Computed values

Within HSE06, tetragonal MnO (I-4m2, No. 119) is found to have a magnetic moment per atom of 0.00 μ_B/atom. Within r2SCAN, tetragonal SrBeF4 (I4_1/amd, No. 141) is found to have an atomic volume of 13.7 Å3/atom. triclinic Te7SCl2 (P1, No. 1) was studied in r²SCAN+D4, where its atomic volume equals 36.3 Å3/atom. tetragonal Ca4MnO5 (P4/nmm, No. 129) was studied in r²SCAN+U, where its atomic volume equals 13.2 Å3/atom. Within r2SCAN, rhombohedral Zn2Cr4SeS7 (R3m, No. 160) is found to have a largest atom-resolved magnetic moment of 2.79 μ_B, a magnetization of 0.55 T and a ferromagnetic stabilization energy relative to the lowest competing magnetic order of 3 meV per magnetic atom. orthorhombic MnFeO2(OH)2 (Fdd2, No. 43) was studied in r2SCAN, where its magnetic moment per atom equals 0.00 μ_B/atom. Within r²SCAN+rVV10, tetragonal Ba2SrTl (I4/m, No. 87) is found to have a crystallographic density D_x of 5.23 g/cm³, a decomposition energy (negative if stable) of 23 meV atom⁻¹, an energy of cohesion of 2.48 eV/atom and a density of states at the Fermi level of 0.56 per eV per atom. Within r2SCAN, D03 YMg3 (Fm-3m) is found to have an atomic volume of 24.4 Å3/atom. orthorhombic Ba2Fe2O5 (Pmna, No. 53) was studied in r²SCAN+rVV10, where its magnetic moment per atom equals 0.00 μ_B/atom. Within r²SCAN+U, trigonal MgNb2O6 (P3, No. 143) is found to have a computed smallest direct gap of 3.61 eV. Experiment gives MgNb2O6 (Pbcn) an optical gap of 4.2 eV (single crystal, 15 K, optical absorption edge). Within r²SCAN+rVV10, monoclinic CsRbCu2Cl6 (P2/c, No. 13) is found to have a crystallographic density D_x of 3.62 g/cm³, a decomposition energy (negative if stable) of 11 meV atom⁻¹ and an energy of cohesion of 3.23 eV/atom. Within r²SCAN+rVV10, tetragonal LiBa2InS4 (I-4, No. 82) is found to have a crystallographic density D_x of 4.16 g/cm³, a decomposition energy (negative if stable) of 98 meV atom⁻¹ and an energy of cohesion of 4.34 eV/atom.